Within HSE06@PBE, Al3AsSb2 (space group P3m1, no. 156) (+3% uniaxial strain along [0001]) is found to have a computed E_g of 0.97 eV. Ta2CoNi (space group Pmmm) (on the lattice of W2CoNi) was studied in GGA-PBE, where its near-Fermi-level density of states (DOS, window half-width ≈ 0.2 eV) equals 0.825 states/eV per atom and its average electron speed at the Fermi level equals 4.360 10⁵ m/s. Within GGA-PBEsol, Pb2TeS (space group P4/mmm, no. 123) is found to have a volume of 29.7 Å³/atom. Within LDA, MgCd2Te3 (space group I-4m2, no. 119) is found to have a direction-averaged hole mass m_h (harmonic mean) of 0.229 mₑ. Within GGA-PBEsol, CaZn2As2 (space group P-3m1) (on the lattice of CaZn2P2) is found to have a computed E_g of 0.53 eV. Zr2CN (space group R-3m, no. 166) was studied in GGA-PBEsol, where its electrical resistivity at 300 K equals 11.7 μΩ·cm. Within GGA-PBEsol, TaWCo6 (space group P-6m2, no. 187) is found to have an elastic stiffness coefficient c33 of 558.5 GPa, an elastic stiffness coefficient c44 of 131.7 GPa, a Poisson's ratio ν_H in the Hill approximation of 0.284, a polycrystalline P-wave velocity of 6.128 km/s, a S-wave velocity of the polycrystalline material of 3.368 km/s and a Debye temperature from elastic constants of 497.7 K. Within AM05, α-Ta2C is found to have a volume of 13.5 Å³/atom. In the lab, it shows a volume of 13.77 Å³/atom (293 K, diffraction).